Computed values

Crystal  Space group  Case  Method  Remark  Result  measured
Bi3SbTe6  -  freestanding sheet  PET-MAD-S 1.6+D3(BJ) (machine-learned potential)  -  ΔH_f -0.2 eV per atom  -
ordered In0.5Ga0.5Se  No. 23  -  PBEsol  -  atomic volume 24 Å3/atom  -
MgZnO2  R-3m  -  PBEsol  without LO-TO splitting  ω_max(Γ) 535 1/cm  -
CoNiB2  P4/mmm  -  LDA  -  a 2.413 Å; lattice parameter c 5.103 Å; crystallographic density D_x 7.782 g cm⁻³; average distance from each atom to its closest neighbor 2.119 Å  -
WCrGe2Si2  No. 38  biaxial ε_∥ = -2%, (100) plane  r²SCAN  doubtful  mean density of states in a window of roughly ±0.2 eV centred on E_F 0.095 states/eV per atom  -
MoCrO6  No. 38  biaxial ε_∥ = +3.6%, (001) plane  PBEsol  -  calculated direct band gap 1.930 eV  -
Ga3As2N  Cc  on the lattice of Ga3P2N  PBEsol  -  direction-averaged hole mass m_h (harmonic mean) 0.417 m₀  -
KTaO3  No. 221  +1.6% (001) biaxial strain, out-of-plane dimension fixed  GW (G0W0@LDA)  -  calculated VBM–CBM gap 3.4 eV  unstrained KTaO3 (Pm-3m): band gap 3.6 eV (powder, diffuse reflectance absorption spectroscopy)
ordered GeS0.5Se1.5  No. 5  +1.6% axial strain in the [001] direction  PBE  -  min. optical phonon freq. at Γ (imag. as negative) 48.75 1/cm; ⟨ε_∞⟩ 6.652; mean long-wavelength refractive index 2.579  -
In4Se3S  R3m  -  PBEsol+D3  -  ΔH_f -0.5 eV per atom  -
SnWO5  No. 25  -  PET-OMat-S (machine-learned potential)  doubtful: it relaxed to a cell whose proportions differ from the given one's by over 8%; without LO-TO splitting  ω_max(Γ) 868 1/cm  -
GaSe  -  freestanding sheet, -0.8% uniaxial strain along the shortest lattice vector  PET-MAD-S 1.6+D3(BJ) (machine-learned potential)  -  min. optical phonon freq. at Γ (imag. as negative) 53.14 1/cm  -
WC-type NbN  -  +1% axial strain in the [0001] direction  PBE  -  min. optical phonon freq. at Γ (imag. as negative) 502.7 1/cm  -
ordered Sn0.5Si0.5C4  No. 1  P1 ordered phase, 80% dissimilar pairs  r²SCAN  -  conduction-band effective mass 0.44 m₀  -
InAlO3  C2/m  -  PBEsol  doubtful  direction-averaged hole mass m_h (harmonic mean) 0.867 m₀  -
ordered Ta0.5Nb0.5N  No. 187  -  MACE-MPA-0 (machine-learned potential)  -  Voigt–Reuss–Hill shear modulus 174.5 GPa; VRH Young's modulus 457.5 GPa; C11 672.0 GPa; C12 279.0 GPa; C13 233.7 GPa; C33 801.4 GPa  -
ScIn2AlN4  No. 69  -  PBE  -  maximum zone-centre phonon frequency ω_max of the modelled cell 628.2 1/cm; energy relative to the ordered Pmmm structure -35.60 meV atom⁻¹  -
CuSiSb2  No. 123  pressure: 2 GPa  PW91+SOC  -  atomic volume 20 Å3/atom  -
Be  P63/mmc  -  rVV10  -  calculated VBM–CBM gap 0.0 eV  band gap 0 eV (a metal, no gap)
HfGeO4  No. 115  -  BLYP  -  ΔH_f -2.4 eV per atom  -
Co2Al5  No. 194  -  WC  -  mean density of states in a window of roughly ±0.4 eV centred on E_F 0.268 states/eV per atom  -
TiCo6Ge3Si3  No. 183  -  PBEsol  -  magnetic moment per atom 0.0 μ_B/atom  -
Be12V  No. 139  biaxial ε_∥ = -1%, (001) plane  LDA  -  magnetic moment per atom 0.0 μ_B/atom  -
In6GaSb7  R3m  -  PET-OMAD-S (machine-learned potential)  -  atomic volume 34 Å3/atom  -
ZnGeN2  No. 187  -  PBEsol  -  mean density of states in a window of roughly ±0.2 eV centred on E_F 0.222 states/eV per atom; ⟨v_F⟩ 3.184 10⁵ m/s  -
Li5AgCl6  No. 164  -1.5% axial strain in the [1-100] direction  PBEsol  -  elastic strain energy 0.612 meV atom⁻¹; applied uniaxial stress (σ > 0 for tension) -0.753 GPa  -
ordered GaSb0.75As0.25  No. 215  -  r2SCAN+rVV10  doubtful: the gap is so narrow that the bands may be crossed or inverted  calculated direct band gap 0.308 eV  GaSb0.75As0.25 (alloy, F-43m): band gap 0.68 eV (polycrystal, 300 K, optical)
GaAl2B2As5  No. 44  -  r²SCAN  -  calculated direct band gap 0.669 eV  -
Al2B2N3P  No. 8  -  PBE  -  calculated VBM–CBM gap 1.7 eV  -
Cs2TeBrF6  Fm-3m  on the lattice of Cs2SeBrF6  LDA  -  mean density of states in a window of roughly ±0.2 eV centred on E_F 0.363 states/eV per atom  -
NbTaS2Se2  No. 156  biaxial ε_∥ = +1.5%, (0001) plane  PBE  -  mean density of states in a window of roughly ±0.2 eV centred on E_F 0.844 states/eV per atom  -
rock-salt NaI  -  +2.4% (110) biaxial strain, out-of-plane dimension fixed  PW91  -  elastic strain energy 4.029 meV atom⁻¹; mean in-plane stress (negative in compression) 0.746 GPa  -